L12 YPt₃ [Pm3̄m, No. 221] ((001)-plane biaxial strain: -1%) was studied in PBEsol, where its lowest optical phonon at the zone centre (negative if imaginary) equals 124.1 cm⁻¹, its resistivity from phonons at 300 K (in the basal plane) equals 13.91 μΩ cm, its resistivity from phonons at 300 K (along c) equals 13.95 μΩ cm, its electron-phonon coupling constant λ equals 0.283 and its electrons' mean free path at 300 K equals 11.00 nm.
Within PBEsol, HfZrCN [P3m1] (remark: without LO-TO splitting) is found to have a top optical phonon of 699 cm⁻¹.
Within RPBE, body-centered tetragonal Sn [I4/mmm, No. 139] is found to have a density of states within about 0.4 eV of the Fermi level of 0.539 states/eV per atom.
Within PBEsol, GaBP₂ [R3m, No. 160] (uniaxial strain ∥ [112̄0]: +3%) is found to have a bulk modulus of 104 GPa.
MgZnO2 [P-6m2] was studied in HSE06@PBE, where its calculated smallest direct gap equals 3.853 eV. As measured, MgZnO2 (alloy, P63mc) has a band gap of 4.5 eV (film).
Within PET-OMAD-S (machine-learned potential), 2H-CuGaO2 [P63/mmc] (remark: without LO-TO splitting) is found to have a top optical phonon of 744 cm⁻¹. Experimentally, CuGaO2 (rhombohedral delafossite, R-3m) has a highest zone-centre phonon of 729 cm⁻¹ (Raman spectroscopy).
Within PBEsol, antifluorite Rb2Se [Fm-3m] (-0.75% biaxial strain in the (001) plane) is found to have a volume of 41 Å³ per atom. In the lab, unstrained Rb2Se (Fm-3m) shows a volume of 42.97 Å³/atom (diffraction).
GaAl₂Sb₂As [I4̄m2, No. 119] was studied in PBEsol+D3(BJ) (remark: doubtful: it includes the strain energy of another functional's geometry), where its energy of formation equals -0.1 eV per atom.